Computed values

- monoclinic HfZrO4 [P2_1/c, monoclinic]: the study of doping limits (r2SCAN, against HSE06's band edges) n-type pinning energy below the CBM 0.15 eV, p-type pinning level E_pin − E_VBM 1.05 eV
- defect chalcopyrite ZnGa2Te4 [I-4]: r²SCAN incompressibility 34 GPa [experimental value: ZnGa2Te4 (alloy, I-42m): bulk modulus = 39.8 GPa (295 K, diamond-anvil X-ray diffraction to 12.1 GPa)]
- triclinic Y24Al7ReO48 [P1, triclinic]: r²SCAN formation enthalpy -3.64 eV/atom
- Ca2BiO2(AsO4) [Cmc21]: r2SCANh magnetic moment per atom 0.00 Bohr magnetons per atom
- trigonal Ge3TeSe2 [P3m1, trigonal]: r2SCAN+D4 cell volume per atom 24.7 Å³/atom
- orthorhombic TlSr12Cu11Sc12Se36 [Imm2, orthorhombic]: r²SCAN formation enthalpy -1.65 eV/atom
- tetragonal ZnBeTe2 [I-42d, tetragonal]: DD-r2SCANH with spin-orbit coupling calculated bandgap 2.74 eV
- triclinic Fe2(C2H10N2)(SO4)2F2·2H2O [P-1, triclinic]: r2SCAN+rVV10 formation enthalpy -1.07 eV/atom
- tetragonal Nb4ZnSi (001) [P4/mcc, tetragonal]: r²SCAN vacuum work function 4.47 eV
- orthorhombic Ca2Ga2O5 [Ima2, orthorhombic], substitutional nitrogen on the oxygen site: r2SCAN, against HSE06's band edges donor level below the CBM 2.92 eV, depth of the deepest N level 1.82 eV, acceptor level above the VBM 1.82 eV
- monoclinic Li2CuCoO4 (111) [P2/m, monoclinic]: r²SCAN r²SCAN adsorption energy E_ads of molecularly adsorbed H2 -0.11 eV
- monoclinic PtTe5 [P2/m, monoclinic]: r2SCAN+rVV10 magnetic moment per atom 0.00 Bohr magnetons per atom